Simulation summary

Compound & Symmetry & System & observed & Theory & Result \\
\hline
GaSb₃(PO₄)₆ & R3, #146 & 600 K & - & r²SCAN & lattice thermal conductivity (a) 1.4 W/(m K); lattice thermal conductivity (b) 1.4 W/(m K); lattice thermal conductivity (c) 1.3 W/(m K) \\
RbLaO₂ & R3̄m, #166 & 600 K & - & r²SCAN & lattice thermal conductivity (a) 2.5 W/(m K); lattice thermal conductivity (b) 2.5 W/(m K); lattice thermal conductivity (c) 1.2 W/(m K) \\
CaSc₂Se₄ & P2/m, #10 & 300 K & - & r2SCAN+rVV10 & lattice thermal conductivity (a) 6.3 W/(m K); lattice thermal conductivity (b) 7.8 W/(m K); lattice thermal conductivity (c) 4.2 W/(m K) \\
Cu₂HgSnTe₄ & I4̄2m, #121 & 300 K & thermal conductivity 1.1 W/(m K) (295 K, less the electrons' part, lattice part) & r2SCAN+rVV10 & lattice thermal conductivity 2.5 W/(m K); isotopically pure lattice thermal conductivity 2.5 W/(m K); lattice thermal conductivity in 100 nm grains 1.4 W/(m K); lattice thermal diffusivity 1.9 mm²/s; isochoric heat capacity 1.35 MJ/(m³ K); heat capacity weighted anharmonic linewidth percent of frequency 2.4 \\